Computed values

Compound, Space group, System, Theory, Remark, Result, lab value
Pt2SSe3, C2/m, -, r2SCAN+rVV10, doubtful: it includes the strain energy of another functional's geometry, energy difference ΔE with respect to the Pm ordered configuration -1.410 meV/atom, -
ordered MoS₁.₅Te₀.₅, P3̄m1, "ordering with P3m1 symmetry, 5% of pairs unlike", DFT-LDA, -, cell volume per atom 18.8 Å3/atom, -
diantimony tritelluride, -, free-standing 2D crystal, DFT-LDA, -, CBM depth below vacuum 4.28 eV, -
Y₆GaAlN₈, C2/m, -, PET-MAD-S 1.6+D3(BJ) (machine-learned potential), without LO-TO splitting, maximum zone-center phonon frequency (no LO-TO splitting) 625 cm-1, -
FeSi, P63/mmc, started as NiAs type, MACE-MPA-0 (machine-learned potential), -, cell volume per atom 11.0 Å3/atom, -
MgCd₃Zn₂Te₆, P3m1, (0001) plane strained biaxially by +2%, mBJ, -, calculated bandgap 1.99 eV, -
FePt₃Co₂, Pmmm, -, EAM (force field), -, compression modulus 228 GPa, -
GaAlN2, R-3m, -, DFT (PBEsol), -, softest optical mode frequency at q = 0 (negative if unstable) 195.6 cm-1; mean high-frequency relative permittivity 6.321; zero-frequency electronic refractive index (directional average) 2.514; extraordinary minus ordinary refractive index 0.012, "Al0.5Ga0.5N (alloy, P63mc): electronic permittivity = 4.4 (film, in the basal plane, infrared ellipsometry)"
ordered W₀.₅Mo₀.₅N, P3̄m1, +3% uniaxial deformation along [0001], DFT (PBE), -, lattice parameter along the a axis 2.832 Å; unit-cell parameter c 5.911 Å; density 12.45 g/cc; avg. NN distance rNN 2.200 Å; minimum distance from N to its nearest neighbors 2.197 Å; longest N bond length in the first coordination shell 2.211 Å, -
K2PtCl6-type Rb₂WCl₆, -, (111) plane strained biaxially by -3%, optB86b-vdW, -, density of states within about 0.2 eV of the Fermi energy 1.091 states/eV per atom, -
GeSc₃SbSe₇, P3m1, -, rev-vdW-DF2, -, density 4.991 g/cc; avg. NN distance rNN 2.706 Å; lattice parameter along the a axis 3.910 Å; unit-cell parameter c 22.16 Å; average of the 6 shortest interatomic distances from the Sc site 2.739 Å, -
In₆As₅N, P31m, (0001) plane strained biaxially by +1.2%, hybrid DFT (HSE06), -, calculated bandgap 0.00 eV, -
ordered ZrS₀.₅Se₁.₅, P3m1, same cell size and shape as Mo₂SSe₃, PBE+D3(BJ), -, avg. NN distance rNN 2.582 Å; average of the 6 shortest interatomic distances from the Zr site 2.597 Å, -
TaSn₂S₃Se₃, P3m1, external pressure of 1.5 GPa, PBE+D3(BJ), -, cell volume per atom 21.7 Å3/atom, -
Mg₁₀AlBi, C2, -, SevenNet-0 (machine-learned potential), -, softest optical mode frequency at q = 0 (negative if unstable) 45.85 cm-1, -
mercury ferrite, I4₁/amd, -, PBE+U, -, lattice parameter along the a axis 6.278 Å; unit-cell parameter c 8.964 Å, -
PtNi₃GeSi₃, Pm, (001) plane strained biaxially by +0.8%, SevenNet-0 (machine-learned potential), -, cell volume per atom 13.5 Å3/atom, -
Lu₂RuCoC₂, Pmmm, -, DFT (PBEsol), -, density of states within about 0.2 eV of the Fermi energy 0.509 states/eV per atom, -
HgZnTe2, P63mc, -, DFT (PBE), -, density 6.534 g/cc; avg. NN distance rNN 2.731 Å; lattice parameter along the a axis 4.533 Å; unit-cell parameter c 14.88 Å; average of the 4 shortest interatomic distances from the Te site 2.784 Å, -
Hf3SnO8, Pmm2, -, DFT (PBE), doubtful, directionally averaged hole effective mass (harmonic mean) 1.335 m₀, -
platinum dialuminide, I4/mmm, (001) plane strained biaxially by -2%, DFT (r2SCAN), -, softest optical mode frequency at q = 0 (negative if unstable) 177.2 cm-1, -
Pb2ZrSnO6, Amm2, -, PBE+rVV10L, -, calculated lowest direct band-gap energy E_dir 2.384 eV, -
potassium tetrafluorogallate, I4̄m2, -, PET-MAD-S 1.6 (machine-learned potential), -, cell volume per atom 15.7 Å3/atom, KGaF4 (Pnma): volume = 14.56 Å³/atom (diffraction)
CoRuGeSi, P4mm, -, MS2, -, calculated bandgap 0.00 eV, -